[MEAM (force field)] MnFe7 (Im-3m, No. 229): mean atomic volume = 11.8 Å³ per atom
[MACE-MPA-0 (machine-learned potential)] GaAl4BP6 (Cm, No. 8): mean atomic volume = 19.4 Å³ per atom
[WC] In3NAs2 (Imm2, No. 44): mean atomic volume = 23.7 Å³ per atom
[mBEEF] beta-Li3PO4 (Pmn21, No. 31): mean atomic volume = 9.5 Å³ per atom [experiment: volume = 9.72 Å³/atom (diffraction)]
[revTPSS] D022 NbAl3 (I4/mmm, No. 139): mean atomic volume = 15.7 Å³ per atom
[PBEsol] AlB2-type VB2 (P6/mmm, No. 191): mean atomic volume = 7.7 Å³ per atom [experiment: volume = 7.82 Å³/atom (diffraction)]
[r2SCAN] Pb2Zn2SeTe3 (P3m1, No. 156): mean atomic volume = 35.2 Å³ per atom
[r2SCAN] Sc2MnTiO6 (R3, No. 146): mean atomic volume = 11.3 Å³ per atom
[LDA] La3Rh2NiSn3 (P-62m): mean atomic volume = 21.4 Å³ per atom
[GFN1-xTB (tight binding)] In3AlP3As (P3m1, No. 156), (0001)-plane biaxial strain: -1.5%: mean atomic volume = 24.8 Å³ per atom
[PET-MAD-S 1.6+D3(BJ) (machine-learned potential)] C12H4P2Se2 (P-1, No. 2): mean atomic volume = 14.2 Å³ per atom
[BEEF-vdW] CO2 phase III, under an applied pressure of 4 GPa: mean atomic volume = 12.8 Å³ per atom [experiment: CO2 (Pa-3) at ambient pressure: volume = 14.82 Å³/atom (150 K, diffraction)]